Computed values

AlC3NS2Cl5 in No. 2; HSE06; calculated min. direct gap: 1.41 eV; calculated SOC-corrected band gap: 1.41 eV
BaVS3 (barium vanadium sulfide) in No. 9; HSE06; calculated min. direct gap: 2.10 eV
K2PdH2F8 in P21/c; r²SCAN; calculated min. direct gap: 2.48 eV
LiCaGdSe3 in No. 12; HSE06; calculated min. direct gap: 2.22 eV
MgCo2V2O8 in No. 6; HSE06; calculated min. direct gap: 3.68 eV
C12H8ClFN4O7 in No. 2; HSE06; calculated min. direct gap: 2.99 eV; calculated SOC-corrected band gap: 2.85 eV
Ba2Zn2P3 in C2/m; HSE06; calculated min. direct gap: 0.63 eV; calculated SOC-corrected band gap: 0.60 eV; calculated direct band gap with SOC: 0.63 eV
Zn2GaO2N in Cmc21; HSE06; calculated min. direct gap: 2.64 eV; calculated SOC-corrected band gap: 2.64 eV
Pb2(BO3)Br in P321; HSE06; calculated min. direct gap: 4.40 eV; calculated SOC-corrected band gap: 3.91 eV; calculated direct band gap with SOC: 4.01 eV [experimental value: band gap = 3.33 eV (UV absorption edge)]
CdS (cadmium sulfide) in No. 160; HSE06; calculated min. direct gap: 2.20 eV; calculated SOC-corrected band gap: 2.19 eV [experimental value: CdS (P63mc): band gap = 2.4 eV (bulk); CdS (phase not stated): band gap = 2.4 eV (direct, bulk)]
Ba3PuZr2O9 in No. 164; HSE06; calculated min. direct gap: 3.76 eV
KLi2BN2 in I4/mmm; HSE06; calculated min. direct gap: 4.96 eV; calculated SOC-corrected band gap: 4.43 eV
Ra4Mn3AmO12 in No. 166; HSE06; calculated min. direct gap: 2.80 eV
KSbB2O6 in No. 9; HSE06; calculated min. direct gap: 5.24 eV; calculated SOC-corrected band gap: 5.03 eV; calculated direct band gap with SOC: 5.24 eV
Cs2AgGdCl6 in Fm-3m; r2SCAN+rVV10; calculated min. direct gap: 3.22 eV
Rb4CaF6 in No. 167; r²SCAN; calculated min. direct gap: 6.72 eV